[DFT (r2SCAN)] monoclinic indium sesquioxide (space group C2/m): formation enthalpy = -1.79 eV/atom; vs experimental value: In2O3 (Ia-3): formation enthalpy = -930.9 kJ/mol, or -1.93 eV/atom (298 K)
[DFT (PBE)] WSeTe, neutral Se monovacancy (VSe) in a sheet, 36-atom cell, from the pure elements (remark: doubtful: it includes the strain energy of another functional's geometry): E_form = 2.60 eV
[DFT (PBEsol)] trigonal InScN2 (space group P3m1), under -1% of biaxial strain in the (0001) plane: lattice parameter a = 3.500 Å, unit cell dimension c = 5.531 Å
[SevenNet-l3i5 (machine-learned potential)] kyawthuite (bismuth antimonate) (space group C2/c), neutral O monovacancy (VO) (3-fold site), 36-atom cell, from the pure elements: E_form = 2.87 eV
[PET-OMat-S (machine-learned potential)] orthorhombic Fe3Co (space group Pmma), (100) facet, 5.9 Å film: surface energy = 2.47 J/m²
[DFT (PBEsol)] orthorhombic PdSeS (space group Pca21), (100) facet, 11.4 Å film: surface energy = 0.79 J/m²
[DFT-LDA] K5CuSb2 (space group R-3m), Sn substituting for Sb, under +1.2% of biaxial strain in the (0001) plane (on the ordered crystal's own axes), 1 in 8: calculated largest gap near EF = 0.401 eV, calculated HOMO-LUMO gap = 0.000 eV
[B3LYP] half-Heusler ScNiSb: calculated largest gap near EF = 0.911 eV, calculated HOMO-LUMO gap = 0.911 eV; vs experimental value: band gap = 0.38 eV (Arrhenius fit of resistivity)
[r2SCAN+rVV10] rhombohedral LaYGeI2 (space group R3m), isolated sheet, 2 layers (remark: doubtful): E_vac − E_CBM = 4.30 eV
[DFT (PBE)] β-AlGaO3, (100) facet, 11.8 Å film: E_vac − E_CBM = 3.80 eV
[DFT (PBEsol)] hexagonal LiHg3 (space group P63/mmc), Ni at the Li position (NiLi), 1 in 6: N(E) within ~0.4 eV of EF = 0.304 states/eV per atom
[DFT (PBE)] trigonal GeSi3 (space group P3m1), (11-20) facet, 5.8 Å film, hydrogen-capped (remark: doubtful: it includes the strain energy of another functional's geometry): γ (relative to bulk and molecular H2) = 0.181 J/m²
[RPBE+D3] aluminium antimonide, (110) facet, 4.4 Å film (remark: doubtful: it includes the strain energy of another functional's geometry): surface energy = 0.58 J/m²
[DFT (r2SCAN)] carobbiite (potassium fluoride), (001) facet, 21.3 Å film (remark: doubtful): calculated Eg (direct) = 6.092 eV; vs experimental value: bulk KF (NaCl structure, Fm-3m): band gap = 11.0 eV (approximate value)
[DFT (r2SCAN)] cubic Hg4Te3Se (space group P-43m), S at the Se position (SSe), 1 in 4: substitution energy E_sub = 0.20 eV
[DFT (PBEsol)] scheelite-type BaWO4 (space group I41/a) (remark: doubtful: it includes the strain energy of another functional's geometry): formation enthalpy = -2.65 eV/atom; vs experimental value: formation enthalpy = -1634 kJ/mol (tetragonal)